Computed values

compound  space group  case  theory  remark  highest zone-center phonon [cm⁻¹]  measured
Ti2TaN3  Immm  -  PET-OMat-S (machine-learned potential)  without LO-TO splitting  583  -
tetragonal Sn4GeTe5  No. 79  +2.25% shear strain between [100] and [001]  PET-OMat-S (machine-learned potential)  doubtful: the cells may differ in a second way, such as a distortion that only some of them made, so their differences needn't come from the stated change; without LO-TO splitting  130  -
orthorhombic Fe-Pd-Cu-Pt compound Fe2Pd4CuPt  No. 65  at 8 GPa  EAM (force field)  without LO-TO splitting  264  -
rhombohedral hafnium zirconium sulfide HfZr2S6  No. 148  -  r2SCAN+D3(BJ)  without LO-TO splitting  329  -
tetragonal copper indium bromide CuInBr4  No. 82  -  DFT-PBEsol  without LO-TO splitting  215  -
T′-phase lanthanum copper oxide  -  -  DFT-HSE06  without LO-TO splitting  504  La2CuO4 (Cmce): highest zone-centre phonon 684 cm⁻¹ (10 K, infrared reflectance with Kramers-Kronig analysis)
hexagonal gold monocyanide  No. 183  -  sX-LDA  without LO-TO splitting  2442  highest zone-centre phonon 2236 cm⁻¹ (powder, infrared spectroscopy)
chalcostibite copper antimony disulphide  No. 62  at 2 GPa  DFT-r2SCAN  without LO-TO splitting  353  CuSbS2 (chalcostibite, Pnma): highest zone-centre phonon 335 cm⁻¹ (film, Raman)
rhombohedral zirconium indium arsenide Zr2InAs  No. 160  -  DFT-PBEsol  without LO-TO splitting  280  -
hexagonal AuHf4GeC2  No. 187  -  DFT-PBEsol  without LO-TO splitting  581  -
ZnPtSb  F-43m  -  DFT-PBEsol  without LO-TO splitting  154  -
Li4PbSb2  R-3m  -  DFT-PBEsol  without LO-TO splitting  335  -
Ga4NP2Sb  P3m1  -2% uniaxial strain along [1-100]  MACE-MPA-0 (machine-learned potential)  without LO-TO splitting  480  -
Ga4N3As  Pmm2  -  PET-OMAD-S (machine-learned potential)  without LO-TO splitting  598  -
tetragonal yttrium ruthenium germanide YRu2Ge2  No. 139  -  DFT-PBEsol  without LO-TO splitting  296  -
orthorhombic barium copper platinum germanide Ba2CuPtGe6  No. 38  -  DFT-PBEsol  without LO-TO splitting  220  -
cubic Ir-Ag-Cu-Al compound IrAgCuAl  No. 216  on the lattice of IrPdCuAl  HISS  without LO-TO splitting  312  -
trigonal ZrHf2Se4Te2  No. 156  -  rVV10  without LO-TO splitting  233  -
tetragonal barium iridium nickel oxide Ba2IrNiO6  No. 139  on the lattice of Sr2IrNiO6  DFT-PBEsol  without LO-TO splitting  752  -
monoclinic Ca2CN2BrI  No. 8  -  DFT-PBEsol  without LO-TO splitting  2030  -
Pd2InAl  P4/mmm  -  DFT-PBEsol  without LO-TO splitting  286  -
hexagonal hafnium cobalt phosphide HfCoP  No. 187  -  HISS+SOC  without LO-TO splitting  434  -
orthorhombic Al3GaAsSb3  No. 38  at 2 GPa  N12  without LO-TO splitting  364  -
orthorhombic tin silicide SnSi3  No. 42  -  DFT-PBEsol  without LO-TO splitting  474  -